Simulation summary

We ran PBE on cubic RbKRhF6 (space group F-43m) (remark: doubtful) and found that its density of states within about 0.4 eV of the Fermi energy is 0.466 states/eV per atom and its spin polarisation near the Fermi level is -75.64 %.

When Bi2Sb2S3Te3 (space group Cm) is calculated with HSE06@PBE, the computed maximum bandgap in the neighbourhood of the Fermi energy is 0.584 eV and the computed highest occupied to lowest unoccupied eigenvalue gap is 0.584 eV.

When the orthorhombic CaAg (001) surface (space group Cmcm) (7.0 Å film) is calculated with PBE, the nearest-neighbor distance averaged over all atoms is 3.014 angstrom, the film thickness t from the outermost nuclear positions is 4.568 angstrom and the separation of the closest pair of atoms is 2.897 angstrom.

When CuInS2 (I-42d) is measured, the volume is 21.04 Å³/atom (diffraction). We ran PET-OMAD-S (machine-learned potential) on chalcopyrite CuInS2 (space group I-42d) and found that its volume is 20.8 Å3/atom.

We ran r2SCAN+D3(BJ) on Cl_Se (next to 3 Ta) in hexagonal TaMoSe4 (space group P-6m2) (1 in 16) and found that its energy of substitution is -1.07 eV.

We ran HSE06@PBE on the trigonal In2AlSb3 (11-20) surface (space group P3m1) (6.8 Å film) and found that its computed band-gap energy is 0.71 eV.

In experiments on CdO (Fm-3m), the bulk modulus is 140 GPa. When CdO (space group Fm-3m) is calculated with PBE, the compression modulus is 127 GPa.

When orthorhombic Fe2GaN3 (space group Imm2) is calculated with PET-OMat-S (machine-learned potential), the E_f is -0.07 eV per atom.

When Co_Si (next to 2 C) in tetragonal CSi3 (space group P-4m2) (1 in 24) is calculated with GFN1-xTB (tight binding), the density of states within about 0.4 eV of the Fermi energy is 0.260 states/eV per atom.

In the lab, GaS (P63/mmc) shows a band gap of 2.4 eV (approximate). When beta-GaS (space group P63/mmc) is calculated with optB88-vdW, the computed band-gap energy is 1.57 eV.

When orthorhombic Al4N3P (space group Amm2) is calculated with LDA, the density of states within about 0.4 eV of the Fermi energy is 0.066 states/eV per atom.

When Sc4AlGa3O12 (space group R3) is calculated with SevenNet-l3i5 (machine-learned potential), the VRH shear modulus G is 79.64 GPa, the modulus of elasticity (Hill average) is 208.9 GPa, the highest phonon frequency at q = 0 for the cell used in the calculation is 677.2 1/cm and the mixing energy relative to ScAlO3 and ScGaO3 in the R32 structure is 0.032 meV per atom.

In the lab, bulk Ga2O3 (β, C2/m) shows an optical gap of 4.7 eV (single crystal, (100) face, UV transmission). When the β-Ga2O3 (100) surface (space group C2/m) (11.9 Å film) is calculated with HSE06@PBE, the computed band-gap energy is 3.95 eV.

We ran BLYP on Te_Br (4-fold site) in monoclinic CsAgBr2 (space group P2_1/m) (1 in 16) and found that its M_tot per cell is 0.999 Bohr magnetons and its maximum atom-resolved spin moment is 0.316 Bohr magnetons.

When the hexagonal ordered TiSe0.5S0.5 (11-20) surface (space group P-6m2) (9.8 Å film) is calculated with PBEsol, the density of states within about 0.2 eV of the Fermi energy is 0.822 states/eV per atom.

When As_S (site 1 of 2) in rhombohedral ordered GaSe0.5S0.5 (space group R3m) (1 in 8) is calculated with PBEsol+D3 (remark: doubtful: it includes the strain energy of another functional's geometry), the energy of substitution is 1.73 eV.

When an ultrathin sheet of trigonal Pt3Se4Te2 (space group P3m1) (1 layer) is calculated with LDA (remark: doubtful: it includes the strain energy of another functional's geometry), the E_f is -0.36 eV per atom.

When neutral V_K in α-KHF2 (space group I4/mcm) (32-atom cell) is calculated with BLYP, the M_tot per cell is 1 Bohr magnetons and the maximum atom-resolved spin moment is 0.084 Bohr magnetons.

When the rhombohedral InF3 (11-20) surface (space group R-3c) (5.4 Å film) is calculated with LDA (remark: doubtful: it includes the strain energy of another functional's geometry), the E_surf is 0.88 J/m².

When monoclinic ordered LaIn4.5Ga1.5 (space group Cm) is calculated with PBEsol, the average distance between In and its 5 nearest neighbours is 2.955 angstrom and the average distance between Ga and its 5 nearest neighbours is 2.811 angstrom.

We ran LDA on an ultrathin sheet of hexagonal SnSSe (space group P6_3mc) (1 layer) (remark: doubtful) and found that its E_vac − E_VBM is 6.44 eV.

When neutral Nb_Al (next to 8 Al, 3 Nb and 1 Ta) in monoclinic ordered Ta0.5Nb0.5Al3 (space group C2/m) (24-atom cell, from the pure elements) is calculated with PBEsol, the formation energy E_f is 1.82 eV.

We ran HSE06@PBE on hexagonal MoSeTe (space group P6_3mc) and found that its computed band-gap energy is 0.92 eV.

We ran PBE on the monoclinic TaNbCN (010) surface (space group Cm) (4.5 Å film) and found that its nearest-neighbor distance averaged over all atoms is 2.096 angstrom, its film thickness t from the outermost nuclear positions is 2.830 angstrom and its separation of the closest pair of atoms is 2.010 angstrom.